DFT results

trigonal C4GeSi4Sn in P3m1, -1% (10-10) biaxial strain by GGA-PBEsol -> density of states within about 0.2 eV of the Fermi level 0.138 states/eV per atom, energy relative to the unstrained cell 2.611 meV/atom, mean in-plane stress, positive in tension -3.172 GPa
K4Mn3ZnF12 in Im-3m by PBE+U -> lattice constant a 8.457 Å
AlN in P63/mmc by PBE+D2 -> calculated smallest direct gap 2.613 eV; vs expt.: AlN (F-43m): smallest direct gap = 5.93 eV (film, spectroscopic ellipsometry)
3C-CSi in F-43m, -1% (001) biaxial strain by GW (G0W0@LDA) -> calculated band gap 2.17 eV; vs expt.: unstrained CSi (3C, F-43m): band gap = 2.42 eV (indirect, cryogenic temperature)
TaNb3N4 in P-6m2, +1.6% uniaxial strain along [11-20] by GGA-PBE -> volume 10.8 Å³/atom
rhombohedral AlO3Sc in R3m by GGA-PBE -> lowest optical phonon at the zone centre (negative if imaginary) 201.4 cm⁻¹
CsCl-type CoSi by GGA-PBEsol -> volume 10.4 Å³/atom
orthorhombic GaTh in Pnma by r²SCAN -> volume 25.7 Å³/atom; vs expt.: volume = 25.58 Å³/atom (diffraction)